Computed values

## ordered YCl1.5Br1.5 (Pm, no. 6)
PBEsol results
mass density: 3.893 g/cm^3
average nearest-neighbor distance ⟨d_NN⟩: 2.764 angstrom
lattice parameter along the a axis: 7.645 angstrom
unit cell dimension b: 3.819 angstrom
cell angle beta (conventional cell): 109.3 deg
average Y-site bond length (9 nearest neighbors): 2.939 angstrom

## wurtzite AlAs (P63mc, no. 186)
PBE results
K_0: 67 GPa
experimental value: AlAs (zincblende, F-43m): bulk modulus 77 GPa

## Cl3CsTi (P63/mmc, no. 194), -0.5% isotropic strain within the (0001) plane
PET-OMat-S (machine-learned potential) results
strain energy per atom: 0.106 meV atom⁻¹
direction-averaged in-plane stress σ_ip (positive for tension): -0.114 GPa

## N5Ta3 (Cmcm, no. 63)
SevenNet-l3i5 (machine-learned potential) results
formation energy from the elements: -1.10 eV atom⁻¹
experimental value: formation enthalpy -849.8 kJ/mol, or -1.101 eV/atom (powder, high-temperature oxide melt drop solution calorimetry)

## SiGe (P63/mmc)
PBEsol results
cell volume per atom: 17.7 Å³ per atom

## Ir6GeSi2 (P-6)
PET-OMAD-S (machine-learned potential) results
formation energy from the elements: -0.24 eV atom⁻¹

## Co2FePd (P-6m2, no. 187)
EAM (force field) results
cell volume per atom: 12.3 Å³ per atom

## ordered In0.5Al1.5O3 (R3, no. 146)
HSE06 results
computed smallest direct gap: 5.303 eV

## Fe3CoPd2 (P3m1)
PBEsol results
mass density: 9.712 g/cm^3
average nearest-neighbor distance ⟨d_NN⟩: 2.520 angstrom
lattice parameter along the a axis: 2.630 angstrom
lattice parameter c: 12.54 angstrom
average Pd-site bond length (12 nearest neighbors): 2.675 angstrom

## Mg2O3Sn (P-3m1, no. 164)
LDA results
computed smallest direct gap: 1.006 eV

## Bi2PbSe4, ultrathin sheet, uniaxial ΔL/L_0 = +1% along the in-plane direction orthogonal to a shortest lattice vector
PBEsol results
CBM depth below vacuum: 5.15 eV

## FeO2Zn (P4mm, no. 99)
LDA results
remark: doubtful
formation energy from the elements: -1.15 eV atom⁻¹

## Ce2O6PbSr (R3, no. 146), -3% isotropic strain within the (11-20) plane
PBEsol results
computed energy band gap: 1.90 eV

## Ce3O8Zr (C2/m, no. 12), +1.5% isotropic strain within the (100) plane
PBEsol results
remark: doubtful
m_h* (harmonic average over directions): 1.788 m0

## Na3YCl6 (R-3)
PBE results
remark: doubtful: it includes the strain energy of another functional's geometry
formation energy from the elements: -2.03 eV atom⁻¹

## Cd2HgS3 (P3m1, no. 156), +1% isotropic strain within the (0001) plane
PET-OMAD-S (machine-learned potential) results
cell volume per atom: 25.2 Å³ per atom